K5SnAs3 (P21/c): theory against experiment

Volume: calculated: r2SCAN+rVV10 31.71 Å³/atom; PET-OMat-S (machine-learned potential) 33.81 Å³/atom; PBEsol 32.02 Å³/atom | experiment: 32.29 Å³/atom (293 K, diffraction)